{"compound": "InGaAl2N4", "space_group": "#111", "method": "r²SCAN", "wavenumber of the lowest-lying optical phonon at the Brillouin zone centre (negative if imaginary) [cm-1]": 153.6, "mean phonon thermal conductivity κ_ph at a temperature of 300 K [W/mK]": 91.81, "phonon thermal conductivity κ_ph in the plane normal to c at 300 K [W/mK]": 99.69, "κ_L,c(300 K) [W/mK]": 76.03, "average lattice thermal conductivity of the isotopically pure crystal at 300 K [W/mK]": 93.68}
{"compound": "ScHfN", "space_group": "#187", "method": "HISS+SOC", "calculated band-gap energy [eV]": 0.00}
{"compound": "In3Al2N3P2", "space_group": "Cm", "method": "GGA-PBEsol", "cell volume per atom [Å³/atom]": 16.6}
{"compound": "BaCdAu2Zn", "space_group": "F222", "method": "vdW-DF-C09", "remark": "doubtful", "density of electronic states g(E) within roughly 0.4 eV on either side of the Fermi level [states/eV per atom]": 0.442}
{"compound": "CsRbH2S2", "space_group": "#6", "method": "HISS", "remark": "without LO-TO splitting", "maximum zone-center phonon frequency (no LO-TO splitting) [cm-1]": 2755}
{"compound": "BaVN3", "space_group": "#63", "method": "HSE", "wavenumber of the lowest-lying optical phonon at the Brillouin zone centre (negative if imaginary) [cm-1]": -405.1}
{"compound": "Sn4ZnPbS2Te4", "space_group": "#8", "method": "GGA-PBEsol", "remark": "doubtful", "one-third of the trace of the high-frequency dielectric tensor": 22.80, "orientationally averaged refractive index in the long-wavelength limit": 4.775}
{"compound": "CaPbS2", "space_group": "C2/m", "method": "GGA-PBEsol", "cell volume per atom [Å³/atom]": 24.2}
{"compound": "Cu2TlGaSe4", "space_group": "#121", "method": "GGA-PBEsol", "cell volume per atom [Å³/atom]": 23.2}
{"compound": "GeClI", "space_group": "Pnma", "method": "r2SCAN+rVV10", "cell volume per atom [Å³/atom]": 30.2}
{"compound": "MgLa2Zn3Al4", "space_group": "#115", "method": "r2SCAN+SOC", "density of electronic states g(E) within roughly 0.2 eV on either side of the Fermi level [states/eV per atom]": 0.293}
{"compound": "Ti3NbN4", "space_group": "#139", "method": "GGA-PBEsol", "cell volume per atom [Å³/atom]": 9.6}
{"compound": "PbCdSSe", "space_group": "#156", "method": "GGA-PBEsol", "ΔE_f [eV/atom]": -0.53}
{"compound": "CuGaGe", "space_group": "#216", "method": "vdW-DF3-opt2", "cell volume per atom [Å³/atom]": 16.5}
{"compound": "AuCu3", "space_group": "Pmm2", "expt.": "AuCu3 (Fm-3m): band gap = 0 eV (a metal, no gap)", "method": "HSE12s", "calculated band-gap energy [eV]": 0.00}
{"compound": "Ac4N2Se3", "space_group": "C2/m", "system": "on the lattice of Ac4N2S3", "method": "HSE", "calculated band-gap energy [eV]": 2.11}
{"compound": "Mg4ZnSe5", "space_group": "#87", "method": "LDA", "remark": "doubtful", "directional harmonic mean hole mass ⟨1/m_h*⟩⁻¹ [mₑ]": 0.569}
{"compound": "NaBa2TlI6", "space_group": "R3", "method": "r2SCAN+D4", "electron effective mass [mₑ]": 0.97}
{"compound": "Mg2Si2PSbAs2", "space_group": "C2", "system": "+3% biaxial strain in the (001) plane", "method": "r²SCAN", "cell volume per atom [Å³/atom]": 25.1}
{"compound": "WMoSn", "space_group": "#139", "system": "(001) in-plane biaxial strain of -0.5%", "method": "rev-vdW-DF2", "density of electronic states g(E) within roughly 0.2 eV on either side of the Fermi level [states/eV per atom]": 0.339}
{"compound": "BaAs3", "space_group": "#12", "system": "(001) in-plane biaxial strain of -0.8%", "method": "HSE", "density of electronic states g(E) within roughly 0.2 eV on either side of the Fermi level [states/eV per atom]": 0.019, "strain-induced change in total energy [meV atom⁻¹]": 0.929, "half-trace of the in-plane stress tensor (compression negative) [GPa]": -0.661}
{"compound": "Sr3S2Se", "space_group": "#164", "system": "using the Ba3S2Se cell parameters", "method": "HSE", "calculated band-gap energy [eV]": 3.40}
{"compound": "FrCsAgTlCl6", "space_group": "F-43m", "method": "PBEsol+SOC", "ΔE_f [eV/atom]": -1.27}
{"compound": "2H-gallium arsenide", "system": "(11-20) in-plane biaxial strain of +1.5%", "expt.": "GaAs (P63mc): highest zone-centre phonon = 267 cm⁻¹ (nanostructure, Raman scattering at room temperature)", "method": "GGA-PBEsol", "remark": "without LO-TO splitting", "maximum zone-center phonon frequency (no LO-TO splitting) [cm-1]": 263}
{"compound": "Hg2Zn4S5Se", "space_group": "#160", "method": "GGA-PBEsol", "electron effective mass [mₑ]": 0.08}
{"compound": "rhombohedral graphite (C)", "space_group": "R-3m", "system": "-2.4% biaxial strain in the (0001) plane", "expt.": "unstrained C (R-3m): volume = 8.74 Å³/atom (diffraction)", "method": "GFN1-xTB (tight binding)", "cell volume per atom [Å³/atom]": 8.2}
{"compound": "BiMoN3", "space_group": "Cmcm", "method": "SevenNet-l3i5 (machine-learned potential)", "remark": "without LO-TO splitting", "maximum zone-center phonon frequency (no LO-TO splitting) [cm-1]": 798}
{"compound": "Li3NbSe2Te2", "space_group": "#35", "method": "HSE", "ΔE_f [eV/atom]": -0.98}
{"compound": "Co7Al", "space_group": "Fm-3m", "system": "-0.75% uniaxial strain along [001]", "method": "r²SCAN", "density [g/cm³]": 8.211, "mean distance to the closest neighbouring atom [Å]": 2.500, "shortest Al–neighbor distance in the first coordination shell [Å]": 2.500, "distance from Al to its farthest first-shell neighbor [Å]": 2.514, "average strain perpendicular to the loading direction [%]": 0.347}
{"compound": "ZnIn4P4S", "space_group": "#160", "method": "r²SCAN", "cell volume per atom [Å³/atom]": 24.7}
{"compound": "V3Mo5", "space_group": "#229", "method": "r²SCAN", "density [g/cm³]": 8.925, "mean distance to the closest neighbouring atom [Å]": 2.674, "cell length a [Å]": 6.174, "mean V-site bond distance (CN = 8) [Å]": 2.674}
{"compound": "MgCdSTe", "space_group": "#25", "system": "(001) in-plane biaxial strain of -1.5%", "method": "r²SCAN", "cell volume per atom [Å³/atom]": 28.6}